Computed values

1. calcite-type AlBO3: HISS calculated electronic band gap at the HISS level 9.08 eV, calculated HISS minimum direct gap minus fundamental gap 0.11 eV
2. chalcopyrite-type LiPN2: HISS calculated electronic band gap at the HISS level 5.85 eV, calculated HISS minimum direct gap minus fundamental gap 0.91 eV
3. Se2 Si1 (I-42d, no. 122): HISS calculated electronic band gap at the HISS level 3.80 eV, calculated HISS minimum direct gap minus fundamental gap 0.08 eV; vs experimental value: Se2 Si1 (phase not stated): band gap = 2.4 eV
4. Hg1 S4 Si1 Sr1 (Pnn2, no. 34): HISS calculated electronic band gap at the HISS level 3.39 eV, calculated HISS minimum direct gap minus fundamental gap 0.17 eV
5. Al2 N4 Si1 Zn1 (I-42m, no. 121): HISS calculated electronic band gap at the HISS level 5.24 eV, calculated HISS minimum direct gap minus fundamental gap 0.24 eV
6. Al1 Be2 Cu1 Te4 (I-4, no. 82): HISS calculated electronic band gap at the HISS level 2.68 eV, calculated HISS minimum direct gap minus fundamental gap 0.00 eV
7. Ga1 Ge1 N3 Zn1 (P2_1, no. 4): HISS calculated electronic band gap at the HISS level 4.02 eV; vs experimental value: Ga1 Ge1 N3 Zn1 (alloy, P63mc): band gap = 3.03 eV (diffuse reflectance)
8. SrZn2N2 (P-3m1): HISS calculated electronic band gap at the HISS level 2.33 eV, calculated HISS minimum direct gap minus fundamental gap 0.00 eV; vs experimental value: band gap = 1.6 eV (powder)
9. orthorhombic AgAlO2: HISS calculated electronic band gap at the HISS level 3.25 eV, calculated HISS minimum direct gap minus fundamental gap 0.25 eV; vs experimental value: band gap = 2.95 eV (orthorhombic β)
10. MgSnAsP (I212121): HISS calculated electronic band gap at the HISS level 2.10 eV, calculated HISS minimum direct gap minus fundamental gap 0.00 eV
11. C1 Li2 O2 Sc1 Y1 (R3m, no. 160): HISS calculated electronic band gap at the HISS level 1.63 eV, calculated HISS minimum direct gap minus fundamental gap 0.34 eV
12. chalcopyrite-type CuPN2: HISS calculated electronic band gap at the HISS level 4.00 eV, calculated HISS minimum direct gap minus fundamental gap 0.39 eV